- Ca7Cu16MgS16 in P-3m1: r2SCANh ΔEf -1.11 eV/atom
- BiCo₈F₄O₁₆P₃ in P1: r2SCAN+U, without spin-orbit coupling, averaged at 300 K, over all directions mean hole effective mass mh* 14.28 m₀
- CaBiO2Cl in P21/m: an estimate of Ce³⁺'s light (PBEsol ΔSCF and a learned potential's force constants, scaled to measurement) estimated Eem (Ce³⁺, 5d→4f) 3.09 eV
- chalcostibite CuSbS2 in Pnma: HSE06 calculated minimum direct band gap 1.66 eV, calculated band gap including spin-orbit coupling 1.60 eV; vs experimental value: smallest direct gap 1.45 eV (powder, diffuse reflectance), band gap 1.5 eV (direct, p-type)
- SnTe₅(111̄) slab in P2/m: r2SCAN+rVV10 surface energy σ 0.31 J/m2
- Ti4TaIr in C2/m: r2SCAN ΔEf -0.39 eV/atom
- aluminum monosulfide (AlS) in R3m, Cu interstitial: the study of a defect (r2SCAN+rVV10, against HSE06's band edges) defect formation energy at mid-gap under the most favorable growth conditions 1.32 eV, interstitial formation energy at mid-gap (elemental reference) 0.73 eV
- spinel nickel germanate(100) slab: HSE06, as a correction to r2SCAN+U+rVV10 (remark: about 0.9 eV less on a face of like energy) HSE06-calculated ionization energy (IE) 8.23 eV, hybrid-functional (HSE06) electron affinity at the most stable facet 4.29 eV